First-principles data

Cr<sub>4</sub>BiLiO<sub>8</sub> in Imm2, orthorhombic
functional: PW91
calculated smallest valence-to-conduction band gap at the same k-point: 1.421 eV

ZnCdSSe in P3m1, trigonal
functional: PBEsol
calculated smallest valence-to-conduction band gap at the same k-point: 0.575 eV
experiment: Cd0.5Zn0.5S0.5Se0.5 (wurtzite, P63mc): band gap 2.43 eV (film, 300 K, optical transmission)

Na<sub>3</sub>Cl<sub>2</sub>Br in I4/mmm, tetragonal
functional: GW (G0W0 from PBE)
calculated smallest valence-to-conduction band gap at the same k-point: 7.474 eV

InI in Cmcm, orthorhombic
functional: GW (G0W0 from PBE)
calculated smallest valence-to-conduction band gap at the same k-point: 1.847 eV